Computed values

tetragonal ordered Cd0.5Zn0.5S (P-4m2), under uniaxial strain of -0.8% in the [001] direction | PBEsol (remark: without LO-TO splitting) | highest zone-center phonon frequency: 306 cm-1
monoclinic CsK2Rb2F5 (C2/m), -3% uniaxial deformation along [001], cell otherwise fixed | PBEsol (remark: without LO-TO splitting) | highest zone-center phonon frequency: 249 cm-1
tetragonal MgAuZn2 (P4/mmm) | HISS (remark: without LO-TO splitting) | highest zone-center phonon frequency: 268 cm-1
rhombohedral SrZnO2 (R-3m), at a pressure of 6 GPa | PET-OMAD-S (machine-learned potential) (remark: without LO-TO splitting) | highest zone-center phonon frequency: 798 cm-1
trigonal CdZn2Te3 (P3m1) | PBEsol (remark: without LO-TO splitting) | highest zone-center phonon frequency: 195 cm-1
orthorhombic Eu2Bi3 (Immm) | PBEsol (remark: without LO-TO splitting) | highest zone-center phonon frequency: 115 cm-1
Lu2AsBi (R-3m), +2.4% biaxial strain in the (0001) plane | PBEsol (remark: without LO-TO splitting) | highest zone-center phonon frequency: 160 cm-1
monoclinic Ta2S5 (C2/c) | PBEsol (remark: without LO-TO splitting) | highest zone-center phonon frequency: 454 cm-1
zinc-blende BP (F-43m), shear strain of +4.5% between the [110] and [001] directions | r2SCAN (remark: without LO-TO splitting) | highest zone-center phonon frequency: 845 cm-1; vs experimental value: unstrained BP (zinc blende, F-43m): highest zone-centre phonon 794 cm⁻¹ (300 K, Raman scattering)
monoclinic InAlB2N4 (Pm) | PBEsol (remark: without LO-TO splitting) | highest zone-center phonon frequency: 1070 cm-1
Ga2AlAsTe3 (Cm) | PBEsol (remark: without LO-TO splitting) | highest zone-center phonon frequency: 357 cm-1
monoclinic La3NOS2 (C2/m) | PBEsol (remark: without LO-TO splitting) | highest zone-center phonon frequency: 530 cm-1
trigonal TaNb3RuN5 (P3m1) | PBEsol (remark: without LO-TO splitting) | highest zone-center phonon frequency: 624 cm-1
MoRu7 (Cmm2) | PET-OMat-S (machine-learned potential) (remark: without LO-TO splitting) | highest zone-center phonon frequency: 239 cm-1
Ca2Pt5AuAl4 (Cmmm), +0.75% uniaxial strain along [001] | PBEsol (remark: without LO-TO splitting) | highest zone-center phonon frequency: 416 cm-1
monoclinic Ga3AlSb3As (Cm) | PET-OMAD-S (machine-learned potential) (remark: without LO-TO splitting) | highest zone-center phonon frequency: 330 cm-1
trigonal BaPbBO3Br (P3), biaxially strained by -1.2% in the (0001) plane | r2SCAN (remark: without LO-TO splitting) | highest zone-center phonon frequency: 1230 cm-1
rock-salt InN (Fm-3m), +3% uniaxial deformation along [110], cell otherwise fixed | optB88-vdW (remark: without LO-TO splitting) | highest zone-center phonon frequency: 272 cm-1; vs experimental value: InN (F-43m): highest zone-centre phonon 457 cm⁻¹ (film, Raman scattering)
monoclinic La4Se3SCl4 (Pm) | PBEsol (remark: without LO-TO splitting) | highest zone-center phonon frequency: 246 cm-1
cubic Ti3Sn (Pm-3m), under uniaxial strain of +0.5% in the [111] direction | PET-MAD-S 1.6 (machine-learned potential) (remark: without LO-TO splitting) | highest zone-center phonon frequency: 254 cm-1
rhombohedral HfSn2S6 (R-3) | HSE06+D3(BJ) (remark: without LO-TO splitting) | highest zone-center phonon frequency: 343 cm-1
orthorhombic V4WRu (Cmmm), biaxially strained by -3% in the (001) plane | PET-MAD-S 1.6 (machine-learned potential) (remark: without LO-TO splitting) | highest zone-center phonon frequency: 345 cm-1
monoclinic Ti2NbC2 (C2/c) | PET-OMat-S (machine-learned potential) (remark: without LO-TO splitting) | highest zone-center phonon frequency: 648 cm-1
monoclinic ordered Ge0.125Si0.875 (Cm) | r2SCAN (remark: without LO-TO splitting) | highest zone-center phonon frequency: 510 cm-1